Within GGA-PBEsol, rhombohedral PdCo2RhO6 (space group R3) (25% unlike-species pairs, R3 ordering) is found to have a cell volume per atom of 9.5 A^3/atom.
Pb3Hg2S2Te3 (space group Cm) (+1.6% uniaxial strain along [010]) was studied in GGA-PBEsol, where its cell volume per atom equals 28.5 A^3/atom.
Within GGA-PBEsol, hexagonal YAgO2 (space group P63/mmc) is found to have a cell volume per atom of 16.1 A^3/atom.
rhombohedral HgZn6S7 (space group R3m) was studied in Stillinger-Weber (force field), where its cell volume per atom equals 20.5 A^3/atom.
tetragonal HfScIr2 (space group P42/mmc) (uniaxial strain ε = +1.2% along [100]) was studied in CHGNet 0.3.0 (machine-learned potential), where its cell volume per atom equals 17.4 A^3/atom.
orthorhombic Zr3GaC (space group Cmcm) was studied in MACE-MPA-0 (machine-learned potential), where its cell volume per atom equals 17.5 A^3/atom.
Within GGA-PBEsol, TiW7 (space group P4/mmm) is found to have a cell volume per atom of 15.6 A^3/atom.
Within rev-vdW-DF2, rhombohedral C5N4 (space group R3c) (at p = 3 GPa) is found to have a cell volume per atom of 11.9 A^3/atom.
Within GGA-PBEsol, tetragonal CaLaZn (space group I4mm) is found to have a cell volume per atom of 29.0 A^3/atom.
Within HSE, cubic potassium niobate (uniaxial strain ε = +3% along [001]) is found to have a cell volume per atom of 12.9 A^3/atom. Experimentally, unstrained KNbO3 (P4mm) has a volume of 12.98 Å³/atom (diffraction).
orthorhombic In5GaP4Sb2 (space group Pmm2) (+0.8% biaxial strain parallel to (010)) was studied in GGA-PBEsol, where its cell volume per atom equals 27.5 A^3/atom.
orthorhombic CaSnCd2O4 (space group Pmm2) was studied in GGA-PBEsol, where its cell volume per atom equals 17.6 A^3/atom.
Within SevenNet-0 (machine-learned potential), tetragonal CoPtCu2Al4 (space group P4mm) is found to have a cell volume per atom of 13.3 A^3/atom.
Within GGA-PBEsol, HfPdNiAl (space group P-6m2) is found to have a cell volume per atom of 15.3 A^3/atom.
monoclinic CoRuHf3Si4 (space group Cm) was studied in HSE, where its cell volume per atom equals 15.4 A^3/atom.
K2NaBi (space group P63/mmc) was studied in r2SCAN+D4, where its cell volume per atom equals 39.2 A^3/atom.
monoclinic Hg3Zn3Se4Te2 (space group Cm) (-1.6% biaxial strain parallel to (100)) was studied in PET-MAD-S 1.6+D3(BJ) (machine-learned potential), where its cell volume per atom equals 27.1 A^3/atom.
Within GGA-PBEsol, trigonal KCdCrBr6 (space group P312) (-0.5% biaxial strain parallel to (0001)) is found to have a cell volume per atom of 32.0 A^3/atom.
Within r²SCAN, orthorhombic Ca2AuN (space group Cmcm) is found to have a cell volume per atom of 19.8 A^3/atom. When Ca2AuN (Cmcm) is measured, the volume is 19.89 Å³/atom (diffraction).
Within GGA-PBEsol, rhombohedral BiNiO3 (bismuth nickelate) (space group R-3c) is found to have a cell volume per atom of 10.9 A^3/atom.
Within GGA-PBEsol, cubic tantalum nitride is found to have a cell volume per atom of 10.5 A^3/atom. Measurements on TaN (P6/mmm) find a volume of 11.31 Å³/atom (diffraction).
ZrNbI6 (space group P-31m) was studied in r2SCAN+D3(BJ) (remark: doubtful: the cells may be in different spin or electronic states, so their differences needn't come from the stated change), where its cell volume per atom equals 36.5 A^3/atom.
LiAgCrO4 (space group I-4) was studied in WC, where its cell volume per atom equals 14.4 A^3/atom.
Within MACE-MPA-0 (machine-learned potential), monoclinic Co3Ni3Sn2 (space group Pm) is found to have a cell volume per atom of 13.0 A^3/atom.